Calculated properties

Within r2SCAN meta-GGA, cubic Li-Pt-Ga compound Li2PtGa (F-43m, No. 216) (lattice parameters set to Li2PtAl values) is found to have a density of states within about 0.2 eV of the Fermi level of 0.324 states/eV per atom and a mean Fermi velocity of 9.104 10⁵ m/s.
L21 NbRu2Al (12 GPa) was studied in AM05, where its density of states within about 0.2 eV of the Fermi level equals 0.093 states/eV per atom.
Within r2SCAN meta-GGA, cubic sodium gold antimonide NaAu2Sb (Fm-3m, No. 225) is found to have a density of states within about 0.2 eV of the Fermi level of 0.271 states/eV per atom and a mean Fermi velocity of 8.429 10⁵ m/s.
Pd (Fm-3m) (+2.4% uniaxial strain along [001]) was studied in r2SCAN meta-GGA, where its density of states within about 0.2 eV of the Fermi level equals 2.050 states/eV per atom, its mean Fermi velocity equals 2.921 10⁵ m/s, its Drude plasma energy (mean over directions) equals 7.285 eV, its Drude plasma energy (in the basal plane) equals 7.289 eV, its Drude plasma energy (along c) equals 7.276 eV and its resistivity times mean free path, ρλ (mean over directions) equals 4.331 10⁻¹⁶ Ω m². When unstrained Pd (Fm-3m) is measured, the plasma energy is 6.5 eV (crystalline, Drude range up to 0.16 eV, damping 0.16 eV, optical) and the plasma energy is 5.67 eV (from infrared Drude fit, optical).
B2 YZn ((001)-plane biaxial strain: +1%) was studied in AM05, where its density of states within about 0.2 eV of the Fermi level equals 1.121 states/eV per atom, its mean Fermi velocity equals 2.960 10⁵ m/s, its energy relative to the unstrained cell equals 1.231 meV/atom and its mean in-plane stress, positive in tension equals 1.018 GPa.
AlB2-type NbB2 (P6/mmm, No. 191) was studied in MS2, where its density of states within about 0.2 eV of the Fermi level equals 0.340 states/eV per atom and its mean Fermi velocity equals 8.447 10⁵ m/s.
Within optB88-vdW, alpha-Ti (P6_3/mmc, No. 194) (3 GPa) is found to have a density of states within about 0.2 eV of the Fermi level of 1.067 states/eV per atom, a Drude plasma energy (mean over directions) of 3.966 eV, a Drude plasma energy (in the basal plane) of 3.919 eV, a Drude plasma energy (along c) of 4.057 eV, a resistivity times mean free path, ρλ (mean over directions) of 11.37 10⁻¹⁶ Ω m² and a resistivity times mean free path, ρλ (in the basal plane) of 12.45 10⁻¹⁶ Ω m². As measured, Ti (P63/mmc) at ambient pressure has a plasma energy of 2.52 eV (Drude fit by eye to infrared optical constants).
Within DFT (PBEsol), VAl3 (I4/mmm) (on the lattice of AgAl3) (remark: doubtful) is found to have a density of states within about 0.2 eV of the Fermi level of 0.309 states/eV per atom.
Ru2CuAl (I-4m2) (on the lattice of Ag2CuAl) was studied in AM05, where its density of states within about 0.2 eV of the Fermi level equals 1.053 states/eV per atom and its mean Fermi velocity equals 2.275 10⁵ m/s.
γ-TiCu (P4/nmm, No. 129) ((110)-plane biaxial strain: -3.6%) was studied in DFT (PBE), where its density of states within about 0.2 eV of the Fermi level equals 0.580 states/eV per atom, its mean Fermi velocity equals 3.931 10⁵ m/s, its energy relative to the unstrained cell equals 36.34 meV/atom and its mean in-plane stress, positive in tension equals -11.53 GPa.
hexagonal Nb-W-Co compound NbWCo6 (P-6m2, No. 187) was studied in WC, where its density of states within about 0.2 eV of the Fermi level equals 0.959 states/eV per atom.
Within DFT (PBE), PtRhCu2 (I-4m2) (on the lattice of PtAgCu2) is found to have a density of states within about 0.2 eV of the Fermi level of 1.149 states/eV per atom, a mean Fermi velocity of 1.936 10⁵ m/s, a spin polarisation near the Fermi level of -28.70 % and a largest spin moment on one atom of 0.568 μB.
Within DFT (PBEsol), NiAs-type PdSb is found to have a density of states within about 0.2 eV of the Fermi level of 0.454 states/eV per atom, a mean Fermi velocity of 8.140 10⁵ m/s, a shear modulus (Hill average) of 34.86 GPa, a Young's modulus (Hill average) of 95.51 GPa, an elastic constant C11 of 159.2 GPa and an elastic constant C12 of 114.6 GPa.
Within vdW-DF-C09, trigonal Pt-Al compound Pt2Al3 (P-3m1, No. 164) ((0001)-plane biaxial strain: +1.5%) is found to have a density of states within about 0.2 eV of the Fermi level of 0.181 states/eV per atom, an energy relative to the unstrained cell of 6.640 meV/atom and a mean in-plane stress, positive in tension of 4.373 GPa.
Within DFT (PBEsol), hexagonal C1 Nb2 Sn1 (P6_3/mmc, No. 194) (lattice parameters set to Nb2CAs values) is found to have a density of states within about 0.2 eV of the Fermi level of 0.300 states/eV per atom.
D022 TiAl3 (I4/mmm, No. 139) was studied in PBE+SOC, where its density of states within about 0.2 eV of the Fermi level equals 0.448 states/eV per atom and its mean Fermi velocity equals 4.547 10⁵ m/s.